Within PBE, anatase TiO2 (I41/amd) (+0.5% uniaxial strain along [110]) is found to have a lowest ω_opt(Γ) (< 0 if imaginary) of 114.7 cm-1, an average high-frequency dielectric constant of 6.722 and a mean long-wavelength refractive index of 2.593. Experimentally, unstrained TiO2 (anatase, I41/amd) has an electronic permittivity of 6.25 (single crystal, from square of refractive index) and a refractive index of 2.52 (powder, pigment).
Hf2Sn2S7Se (Cm, No. 8) was studied in PBEsol, where its volume per atom equals 23.1 Å3/atom.
Hf3Nb5N8 (Fmm2, No. 42) (+3% isotropic strain within the (001) plane) was studied in LDA (remark: doubtful: the average over energy may be far from the value at the Fermi level itself, and can even change the other way), where its electronic density of states near the Fermi level (within about 0.4 eV) equals 0.337 states/eV per atom.
ScPb2NbO6 (Amm2, No. 38) was studied in r²SCAN, where its volume per atom equals 14.0 Å3/atom.
Te2O3Se3 (Cmm2) (at 4 GPa) was studied in PBE, where its electronic density of states near the Fermi level (within about 0.2 eV) equals 0.610 states/eV per atom.
Within rev-vdW-DF2, Ge2SbAlTe5 (P3m1, No. 156) (biaxially strained by +2% in the (0001) plane, cell otherwise fixed) is found to have a strain energy per atom of 6.855 meV/atom and a mean in-plane stress (negative in compression) of 1.900 GPa.
Within SevenNet-0 (machine-learned potential), fluorite-type platinum dialuminide is found to have a compression modulus of 125 GPa.
CoCdO3 (Pnma, No. 62) was studied in PBE, where its volume per atom equals 10.4 Å3/atom.
Within SCAN, La2NiCuSb4 (P-4m2, No. 115) (remark: doubtful: it includes the strain energy of another functional's geometry) is found to have a formation energy per atom of -0.82 eV per atom.
SnGe2O6 (C222, No. 21) was studied in PBE (remark: doubtful: it includes the strain energy of another functional's geometry), where its formation energy per atom equals -1.40 eV per atom.
In4ClBr3 (Cmmm, No. 65) was studied in PET-MAD-S 1.6 (machine-learned potential) (remark: without LO-TO splitting), where its top zone-centre optical mode equals 112 cm-1.
Within r²SCAN, PtNi2Al3 (Fmm2, No. 42) (+2.4% [100] uniaxial strain) is found to have a longest Al bond length in the first coordination shell of 2.468 angstrom and an average lateral strain of -0.598 %.
Within WC, Sc3InN4 (Pm-3m, No. 221) (lattice parameters set to Ti3InN4 values) is found to have a theoretical bandgap energy of 0.00 eV.
Within LDA, sodium thiophosphate (Na3PS4) (P-42_1c, No. 114) (at 1.5 GPa) is found to have a volume per atom of 18.8 Å3/atom. Experimentally, Na3PS4 (P-421c) at ambient pressure has a volume of 21.44 Å³/atom (300 K, diffraction).
carbon dioxide (CO2) (P4_2/mnm, No. 136) (at 9 GPa) was studied in PBEsol, where its volume per atom equals 7.6 Å3/atom. When CO2 (Pa-3) at ambient pressure is measured, the volume is 14.82 Å³/atom (150 K, diffraction).
PbHg5SeTe5 (P3m1, No. 156) was studied in MACE-MPA-0 (machine-learned potential), where its volume per atom equals 37.9 Å3/atom.
Within LDA, an ultrathin sheet of VReS4 is found to have a VBM depth below vacuum of 5.80 eV.
Hf3As4 (I-43d, No. 220) was studied in PBEsol, where its formation energy per atom equals -0.85 eV per atom.
Within HSE06, a sheet of PtSe2 is found to have a theoretical E_g^dir of 2.095 eV.
Within GFN1-xTB (tight binding), ZrSi5C4Ge2 (Pmm2, No. 25) (remark: doubtful: it relaxed to a cell whose proportions differ from the given one's by over 8%) is found to have a lowest ω_opt(Γ) (< 0 if imaginary) of 56.10 cm-1.
HfNbCN (P4/mmm, No. 123) was studied in PBEsol, where its formation energy per atom equals -1.28 eV per atom.
Ti5VO10 (Amm2, No. 38) (+2% isotropic strain within the (001) plane) was studied in PBEsol, where its total magnetic moment per atom equals 0.24 Bohr magnetons per atom.
VMoSiN (R3m, No. 160) (at 1.5 GPa) was studied in SCAN, where its electronic density of states near the Fermi level (within about 0.2 eV) equals 0.564 states/eV per atom and its Fermi velocity averaged over the Fermi surface equals 3.237 10⁵ m/s.
HfTi3O8 (Cmmm, No. 65) was studied in PBE0, where its theoretical bandgap energy equals 4.13 eV.